Simulation summary

| Formula | Symmetry | Case | Method | Result | measured |
|---|---|---|---|---|---|
| CsTl2GaF6 | P-1 | - | DFT-HSE06 | formation enthalpy -2.46 eV per atom | - |
| HfRb2TeO6 | Fm-3m | - | DFT-r2SCAN | calculated minimum direct band gap 2.89 eV | - |
| BiScS2I2 | P21/m | - | r2SCAN+D4 | formation enthalpy -1.16 eV per atom | - |
| half-Heusler MgLiN | - | - | DFT-r2SCAN | formation enthalpy -0.78 eV per atom | - |
| Mn4Cs3F16 | P-1 | - | r2SCAN+U | volume 17.2 Å³/atom | - |
| Mn3Ag2O8 | C2 | pH: 7 | a Pourbaix diagram (r2SCAN+U, with tabulated energies of ions and oxides) | Pourbaix decomposition energy at pH 7 and 1.23 V 0.04 eV per atom; atomic fraction lost to dissolution or gas evolution at pH 7 and 1.23 V (excluding O and H) 40 %; volume of oxygen-bearing solid decomposition products relative to the original volume at 1.23 V and pH 7 0.6 | - |
| layered LiFeO2 | R-3m | - | DFT-r2SCAN | calculated minimum direct band gap 1.35 eV | - |
| Sn2Fr4S5 | Cm | - | DFT-r2SCAN | net spin moment 0.00 Bohr magnetons per atom | - |
| K2AgCuF6 | Fm-3m | double counting: following, kelvin: 600 | PBEsol+DMFT at 600 K, paramagnetic | max. long-lived local moment m_z (DMFT, PM phase) 0.9 Bohr magnetons; largest single-axis instantaneous local moment from dynamical mean-field theory 0.97 Bohr magnetons | - |
| Mn2PrSb3O12 | P3 | - | DFT-r2SCAN | ρ 5.94 g cm⁻³; decomposition energy (negative if stable) 26 meV/atom | - |
| half-Heusler SnPtZr | - | - | r2SCAN, harmonic | softest optical mode frequency at the Γ point (r2SCAN, negative for an unstable mode) 165 1/cm; r2SCAN frequency of the highest-lying Γ phonon before the LO-TO correction 191 1/cm; softest cell-doubling zone-boundary phonon in r2SCAN (imaginary frequencies given as negative) 83 1/cm; frequency of the leading phonon instability in r²SCAN (negative, 0 if no mode is unstable) 0 1/cm; maximum phonon wavenumber at the r2SCAN level 228 1/cm; mode-averaged phonon frequency ω_avg from the r2SCAN meta-GGA 150 1/cm | - |
| CrCuSrS3 | Cmcm | - | DFT-r2SCAN | largest site-resolved magnetic moment 2.90 Bohr magnetons; saturation magnetization 0.31 T; energy by which FM order is favored over the best competing order 2 meV per magnetic atom | - |
| alpha-UO3 | P-3m1 | - | DFT-r2SCAN | net spin moment 0.00 Bohr magnetons per atom | - |
| CaScO4N | Cmm2 | - | DFT-HSE06 | net spin moment 0.00 Bohr magnetons per atom | - |
| RhY2Si2 | C2/m | - | DFT-r2SCAN | largest site-resolved magnetic moment 0.17 Bohr magnetons; saturation magnetization 0.07 T; abs(P(E_F)) 28 %; energy by which FM order is favored over the best competing order 12 meV per magnetic atom | - |
| Ca | P4_132 | - | DFT-r2SCAN | net spin moment 0.00 Bohr magnetons per atom | - |
| tetragonal BiOBr | - | - | DFT-PBE | formation enthalpy -1.12 eV per atom | formation enthalpy -297 kJ/mol |
| Al3PtCa2 | P6/mmm | - | a learned potential, on a structure that the potential relaxed and DFT didn't | V_MLIP (MLIP-relaxed geometry, not DFT-relaxed) 21.91 Å³/atom; ΔE_f with both energy and relaxation from an ML potential instead of DFT -0.496 eV per atom; energy relative to competing phases from a machine-learning potential, on a geometry optimized with the potential but not with DFT 180 meV/atom | - |
| Cr3GaC | Pm-3m | - | DFT-r2SCAN | net spin moment 1.48 Bohr magnetons per atom | - |
| In4Sr | I4/mmm | - | DFT-r2SCAN | net spin moment 0.00 Bohr magnetons per atom | - |
| ZrNbAl | Pnma | - | DFT-r2SCAN | net spin moment 0.00 Bohr magnetons per atom | - |
| CrNa3S4 | I-43m | - | DFT-HSE06 | calculated bandgap 0.13 eV | - |
| Au3Na2KTe3 | R-3c | - | r2SCAN+rVV10 | volume 27.4 Å³/atom | - |
| Li4SbS2I3 | P2_1 | - | DFT-HSE06 | calculated minimum direct band gap 2.88 eV | - |
| Re2Ba3O7 | I4/mmm | transition: Néel | PBE linear response, Monte Carlo | Néel point calculated by the linear-response method 728 K | - |
| BaBi2O6 | P-31m | - | r2SCAN+rVV10 | ρ 6.98 g cm⁻³; decomposition energy (negative if stable) 8 meV/atom; crystal binding energy relative to isolated atoms 4.26 eV per atom | - |
| SnPbO2 | P4/nmm | - | r2SCAN+rVV10 | volume 18.6 Å³/atom | - |
| Al2SmGe2 | P-3m1 | - | DFT-r2SCAN | ρ 5.47 g cm⁻³; decomposition energy (negative if stable) -57 meV/atom; DOS at the Fermi level 0.32 per eV per atom | - |
| rock-salt SnSe | Fm-3m | - | DFT-r2SCAN | ρ 6.03 g cm⁻³; decomposition energy (negative if stable) 45 meV/atom; crystal binding energy relative to isolated atoms 3.30 eV per atom; DOS at the Fermi level 0.01 per eV per atom | SnSe (Pnma): cohesive energy 619 kJ/mol, or 3.21 eV per atom (heats of formation); SnSe (orthorhombic, Pnma): density 6.18 g/cm³ |
| fluorite-type BaF2 | - | - | DFT-PBE | volume 20.3 Å³/atom | volume 19.86 Å³/atom (diffraction) |
| Pt3Ce | Pm-3m | - | DFT-r2SCAN | formation enthalpy -1.01 eV per atom | - |
| VSmNaO4 | P-42_1m | - | r2SCAN+U | volume 12.3 Å³/atom | - |